Simulation summary

Task: estimate the PBEsol result for InTi2Hf (P4/mmm).
Answer: (ρλ)_ab 14.52 10⁻¹⁶ Ω m², product of resistivity and electron mean free path along the c direction 12.37 10⁻¹⁶ Ω m², ν_VRH 0.268, longitudinal sound velocity v_l (polycrystalline) 4.777 km/s, polycrystalline shear wave velocity 2.690 km/s and Debye characteristic temperature from elastic data 336.6 K

Q: What does LDA give for GaAsSiSe (P3m1)?
A: The mean atomic volume is 22.7 Å^3/atom.

Q: What does r2SCAN give for orthorhombic tungsten diphosphide (ε_biax = +2% in the (001) plane, all other strains zero) (remark: without LO-TO splitting)?
A: The highest-frequency Γ mode without LO–TO splitting is 522 cm-1.
In the lab, unstrained WP2 (Cmc21) shows a highest zone-centre phonon of 550 cm⁻¹ (single crystal, Raman scattering).

Q: What does r2SCAN give for ordered Ge0.125Si0.875 (P-4m2) ([001] axis strained uniaxially by -3%)?
A: The mean atomic volume is 20.1 Å^3/atom.